AlNaO2 (space group Pna21, #33), (010) slab, 7.1 Å thick film; PBEsol (remark: doubtful: it includes the strain energy of another functional's geometry); surface energy: 1.45 J/m2
scheelite-type WCaO4, (001) slab, 8.6 Å thick film; PBE; ionization energy: 7.63 eV
L10 PtPd, (101) slab, 9.0 Å thick film; LDA (remark: doubtful); density of states within about 0.2 eV of the Fermi level: 1.976 states/eV per atom
rutile VO2 (space group P42/mnm, #136), (001) slab, 7.0 Å thick film; revPBE; net magnetic moment: 0.20 μB/atom
WC (space group Immm, #71), Ge(C), biaxial ε∥ = -1.5% on (110), doping level 1/16; r2SCAN; density of states within about 0.4 eV of the Fermi level: 0.453 states/eV per atom
ordered Sc0.5In0.5N (space group R-3m, #166), Vac(In)⁰, 28-atom simulation cell; PBE (remark: doubtful); net spin moment of the cell: 0.304 μB; largest spin moment on one atom: 0.042 μB
Al2In2P2AsSb (space group Pmm2); BLYP (remark: doubtful: the gap is so narrow that the bands may be inverted); mean electron effective mass: 0.04 m_e
Al4ScYN6 (space group Pm, #6); PET-MAD-S 1.6 (machine-learned potential); volume: 10.5 Å³/atom
NbTiZrN3 (space group Imm2, #44), Ti(Zr)⁰, 30-atom simulation cell; r2SCAN; density of states within about 0.4 eV of the Fermi level: 0.401 states/eV per atom
WGeSi (space group I4mm, #107); MACE-MPA-0 (machine-learned potential); volume: 14.4 Å³/atom
MoTaS2Se2 (space group P-6m2, #187), Cl(S), 1 in every 8, with -3% equibiaxial strain parallel to (0001) in the ordered crystal's frame; PBE+D3(BJ); lattice constant a: 3.186 Å; lattice constant c: 12.39 Å; mean distance from the doped site to its 3 nearest neighbours: 2.482 Å; change in volume per atom: -0.736 %
ThSb2 (space group P4/nmm, #129); PBEsol; density of states within about 0.2 eV of the Fermi level: 0.407 states/eV per atom
KF (space group Fm-3m, #225); PBE+D3(BJ) (remark: doubtful: it includes the strain energy of another functional's geometry); formation energy: -2.81 eV/atom; vs experimental value: formation enthalpy = -568.7 kJ/mol (298 K, thermochemical table)
AlGa4P4As (space group R3m, #160); SevenNet-l3i5 (machine-learned potential); bulk modulus: 71 GPa
CsCrF4 (space group P-62m); PBE; net magnetic moment: 0.50 μB/atom
Al3GaIn2N6 (space group P3m1, #156), H(i)⁰, 36 atoms per supercell, pure elements as reference; LDA (remark: doubtful: it includes the strain energy of another functional's geometry); formation energy: 1.20 eV